First-principles data

## Ru$_2$P [#225]
GGA-PBEsol results
elastic stiffness constant C$_{44}$: 27.68 GPa
ν$_H$: 0.402
aggregate compressional wave velocity V$_P$: 6.085 km/s
v$_t$ (polycrystal): 2.461 km/s
θ$_D$ from the mean sound velocity: 346.2 K

## B2 MgAg [Pm-3m]
GGA-PBEsol results
elastic stiffness constant C$_{44}$: 56.61 GPa
ν$_H$: 0.319
experimental value: C44 = 48 GPa (B2, single crystal, 298 K)

## Al, external pressure of 2.5 GPa
GGA-PBEsol results
elastic stiffness constant C$_{44}$: 45.03 GPa
ν$_H$: 0.313
aggregate compressional wave velocity V$_P$: 7.180 km/s
v$_t$ (polycrystal): 3.743 km/s
θ$_D$ from the mean sound velocity: 497.9 K
experimental value: Al (Fm-3m): Poisson's ratio = 0.345 (293 K, isotropic aggregate); Al (Fm-3m) at ambient pressure: longitudinal speed of sound = 6420 m/s, or 6.42 km/s (298 K, rolled), Debye temperature = 398 K (calorimetric, fitted to heat capacity curve); Al (cubic, Fm-3m) at ambient pressure: C44 = 28.5 GPa (single crystal, 298 K); Al (fcc, Fm-3m) at ambient pressure: transverse speed of sound = 3100 m/s (293 K)

## TiCoCu2 [P4mm]
PET-OMat-S (machine-learned potential) results
elastic stiffness constant C$_{44}$: 67.77 GPa
ν$_H$: 0.403

## WSiC$_2$ [#160]
MACE-MPA-0 (machine-learned potential) results
elastic stiffness constant C$_{44}$: 71.26 GPa
ν$_H$: 0.287
aggregate compressional wave velocity V$_P$: 5.853 km/s
v$_t$ (polycrystal): 3.199 km/s
θ$_D$ from the mean sound velocity: 470.6 K

## Ge$_5$C [#119]
PET-OMAD-S (machine-learned potential) results
elastic stiffness constant C$_{44}$: 55.28 GPa
ν$_H$: 0.273
empirical Vickers hardness estimate: 7.032 GPa
aggregate compressional wave velocity V$_P$: 5.183 km/s
v$_t$ (polycrystal): 2.895 km/s
θ$_D$ from the mean sound velocity: 361.6 K

## Be [P63/mmc], at 6 GPa
PET-OMAD-S (machine-learned potential) results
elastic stiffness constant C$_{44}$: 160.2 GPa
ν$_H$: 0.113
aggregate compressional wave velocity V$_P$: 12.99 km/s
v$_t$ (polycrystal): 8.583 km/s
θ$_D$ from the mean sound velocity: 1430 K
experimental value: Be (P63/mmc) at ambient pressure: C44 = 162.5 GPa (single crystal, 298 K, adiabatic), Poisson's ratio = 0.08, transverse speed of sound = 8.97 km/s (polycrystal); Be (hcp, P63/mmc) at ambient pressure: longitudinal speed of sound = 12600 m/s, Debye temperature = 1440 K

## Ga$_3$P$_2$As [#156]
PET-OMAD-S (machine-learned potential) results
elastic stiffness constant C$_{44}$: 38.07 GPa
ν$_H$: 0.255
empirical Vickers hardness estimate: 6.469 GPa
aggregate compressional wave velocity V$_P$: 5.340 km/s
v$_t$ (polycrystal): 3.061 km/s
θ$_D$ from the mean sound velocity: 367.3 K

## half-Heusler ZrNiGe [F-43m]
GGA-PBE results
elastic stiffness constant C$_{44}$: 79.68 GPa
ν$_H$: 0.259
aggregate compressional wave velocity V$_P$: 5.804 km/s
v$_t$ (polycrystal): 3.309 km/s
θ$_D$ from the mean sound velocity: 425.4 K

## MoNbCN [#156]
PET-OMat-S (machine-learned potential) results
elastic stiffness constant C$_{44}$: 189.7 GPa
ν$_H$: 0.267
aggregate compressional wave velocity V$_P$: 8.034 km/s
v$_t$ (polycrystal): 4.531 km/s
θ$_D$ from the mean sound velocity: 676.7 K

## hcp Ti, external pressure of 15 GPa
PET-OMAD-S (machine-learned potential) results
elastic stiffness constant C$_{44}$: 33.97 GPa
ν$_H$: 0.419
aggregate compressional wave velocity V$_P$: 5.986 km/s
v$_t$ (polycrystal): 2.231 km/s
θ$_D$ from the mean sound velocity: 306.3 K
experimental value: Ti (P63/mmc) at ambient pressure: longitudinal speed of sound = 6260 m/s (293 K), transverse speed of sound = 3.1 km/s (iodide titanium crystal bar); Ti (hcp, P63/mmc) at ambient pressure: C44 = 46.7 GPa; Ti (hexagonal, P63/mmc) at ambient pressure: Debye temperature = 426 K (approximate); Ti (α (hcp), P63/mmc) at ambient pressure: Poisson's ratio = 0.33 (293 K)

## Ir
AM05 results
elastic stiffness constant C$_{44}$: 292.3 GPa
orientationally averaged unscreened plasma frequency: 10.83 eV
orientationally averaged ρλ figure of merit: 3.641 10⁻¹⁶ Ω m²
ν$_H$: 0.237
aggregate compressional wave velocity V$_P$: 5.632 km/s
v$_t$ (polycrystal): 3.308 km/s
experimental value: C44 = 256 GPa (fcc, 298 K), Poisson's ratio = 0.26 (fcc, 293 K), longitudinal speed of sound = 5380 m/s, or 5.38 km/s (fcc, 293 K), transverse speed of sound = 3050 m/s (fcc); Ir (Fm-3m): product of resistivity and mean free path = 3.8 10⁻¹⁶ Ω m² (film, 295 K, by Fuchs' model, Fuchs-Sondheimer fit of resistivity against thickness)